Computed values

Task: estimate the r2SCAN+rVV10 result for α-CF4 (space group C2/c) (+0.5% (001) biaxial strain).
Answer: volume per atom 12.0 Å³/atom
Measurements on unstrained CF4 (C2/c) find a volume of 13.32 Å³/atom (diffraction).